Simulation summary

- CdCN$_2$ (cadmium carbodiimide) in R$\bar{3}$m: r2SCAN crystal density 4.755 g/cm^3, nearest-neighbor distance averaged over all atoms 1.517 angstrom, cell length a 3.556 angstrom, c 14.58 angstrom, average of the 6 shortest interatomic distances from the Cd site 2.378 angstrom; vs experiment: a = 3.532, c = 14.555 Å (diffraction)
- rutile titanium(IV) oxide in P4$_2$/mnm: AM05 (remark: doubtful: it includes the strain energy of another functional's geometry) ΔE relative to P6222 -35.20 meV atom⁻¹
- SnAsGe$_2$ in Pmm2, P = 2 GPa: PBEsol cell length a 5.316 angstrom, b-axis length 5.341 angstrom, c 2.860 angstrom, crystal density 6.931 g/cm^3, nearest-neighbor distance averaged over all atoms 2.733 angstrom, minimum first-shell distance around Ge 2.710 angstrom
- InAs (indium monoarsenide), [111] axis strained by +1.5%, remaining dimensions unchanged: PBE0 theoretical electronic band gap 0.4 eV; vs experiment: unstrained InAs (F-43m): band gap = 0.35 eV (298 K)
- GeSi$_2$O$_6$ in C2, +1% biaxial strain parallel to (100): r2SCAN (remark: doubtful) directionally averaged hole effective mass (harmonic mean) 3.663 m_0
- Al3PAs2 in Cm: PBEsol (remark: doubtful) electron effective mass m* 0.31 m_0
- KScZr$_2$O$_6$ in P4/mmm: PBEsol V/N 13 Å^3/atom
- HgZn5Te6 in Cm, -2% biaxial strain in the (100) plane: r2SCAN directionally averaged hole effective mass (harmonic mean) 0.227 m_0, energy relative to the unstrained structure 7.838 meV atom⁻¹, mean in-plane stress σ$_∥$ (positive = tensile) -2.130 GPa